First-principles data

- Bi3SbSe6, V_Se⁰ defect (site 1 of 6) in a sheet, supercell size: 20 atoms: DFT-PBEsol (remark: doubtful) ionization potential (IP) 5.22 eV
- (11-20) rhombohedral AlGaPSb surface (R3m), d_slab = 4.2 Å: DFT-r2SCAN ionization potential (IP) 5.65 eV
- (100) orthorhombic In5P2Sb3 surface (Imm2), d_slab = 4.4 Å: HSE03 ionization potential (IP) 5.34 eV
- (11-20) ilmenite SnMgO3 surface, d_slab = 7.9 Å: DFT-HSE06 ionization potential (IP) 7.91 eV
- WS2 (P63/mmc), sheet, 3 layers: DFT-r2SCAN ionization potential (IP) 5.29 eV [experiment: WS2 (R3m): ionisation energy = 5.74 eV (film, 1 layer)]
- (11-20) trigonal In2NAs surface (P3m1), d_slab = 3.9 Å: PBE+D4 ionization potential (IP) 5.10 eV
- InGaP2 (Pmn21), (100) surface, 8.0 Å film: DFT (LDA) ionization potential (IP) 5.61 eV
- HfZrO4 (I41/a), (110) surface, 5.4 Å film: HSE06@PBE ionization potential (IP) 6.44 eV
- Ga3AlTe2Se2, two-dimensional crystal: DFT-PBEsol (remark: doubtful) ionization potential (IP) 5.15 eV
- GeTe, thin film exposing the (10-10) face, approximately 7 Å thick: r²SCAN+SOC ionization potential (IP) 4.37 eV
- (11-20) rhombohedral GaIn3N4 surface (R3m), d_slab = 5.2 Å: DFT-PBEsol ionization potential (IP) 5.12 eV
- cubic K3Sb (Fm-3m), (110) surface, 11.6 Å film: DFT (LDA) ionization potential (IP) 2.89 eV [experiment: K3Sb (phase not stated): ionisation energy = 2.6 eV (film, effective photoemission threshold of photocathode)]
- (11-20) trigonal KCsBr2 surface (P-3m1), d_slab = 9.4 Å: vdW-DF2 ionization potential (IP) 5.70 eV
- (010) orthorhombic SnSi2Ge3 surface (Imm2), H-capped slab of thickness 12.0 Å: DFT-PBEsol ionization potential (IP) 4.12 eV
- (10-10) wurtzite GaN surface, d_slab = 11.2 Å: PBE+D3(BJ) ionization potential (IP) 5.67 eV [experiment: GaN (P63mc): ionisation energy = 7.5 eV (p-type; sum of electron affinity and band gap)]
- Cu2GaAlO4 (P-3m1), (10-10) surface, 12.6 Å film: DFT-PBEsol ionization potential (IP) 5.03 eV
- M-YTaO4 (C2/c), (010) surface, 16.6 Å film: revTPSS ionization potential (IP) 7.10 eV
- SnGe (F-43m), (110) surface, 8.6 Å film, hydrogen-capped: DFT-PBEsol ionization potential (IP) 4.46 eV
- Hg5Se4Te (I-4m2), (100) surface, 8.8 Å film: DFT-PBEsol ionization potential (IP) 5.14 eV
- (10-10) wurtzite AlN surface (P63mc), d_slab = 5.4 Å: DFT-PBEsol ionization potential (IP) 5.72 eV [experiment: AlN (P63mc): ionisation energy = 9.5 eV (air-exposed epitaxial film, unchanged after sputter and anneal, synchrotron ARUPS)]
- 4H-SiC (P63mc), (10-10) surface, 8.0 Å film, hydrogen-capped: HSE06@PBE ionization potential (IP) 5.64 eV
- SiO2, thin film exposing the (001) face, approximately 9 Å thick: DFT-PBE ionization potential (IP) 8.08 eV
- GaAlSeS, two-dimensional crystal: DFT-HSE06 (remark: doubtful) ionization potential (IP) 5.98 eV
- Sn2ZrS6, two-dimensional crystal: DFT-PBE ionization potential (IP) 6.59 eV
- (11-20) trigonal InCu2AlO4 surface (P-3m1), d_slab = 6.2 Å: DFT-r2SCAN ionization potential (IP) 4.65 eV
- (11-20) rhombohedral AlTlSSe surface (R3m), d_slab = 5.5 Å: DFT (LDA) ionization potential (IP) 5.51 eV
- (110) chalcopyrite CdGeAs2 surface, d_slab = 4.2 Å: MS2 ionization potential (IP) 5.46 eV
- (010) orthorhombic Ga3P2Sb surface (Imm2), d_slab = 12.2 Å: DFT-PBE ionization potential (IP) 4.54 eV
- (11-20) rhombohedral Al2AsSb surface (R3m), d_slab = 4.2 Å: DFT (LDA) ionization potential (IP) 5.42 eV
- (11-20) trigonal Ga3PAs2 surface (P3m1), d_slab = 9.9 Å: r²SCAN+D3(BJ) ionization potential (IP) 5.31 eV
- (100) orthorhombic In2SeS surface (Pmn21), d_slab = 4.1 Å: DFT-PBE ionization potential (IP) 5.60 eV
- (11-20) rhombohedral Ga3InSb4 surface (R3m), d_slab = 11.2 Å: DFT-r2SCAN ionization potential (IP) 4.73 eV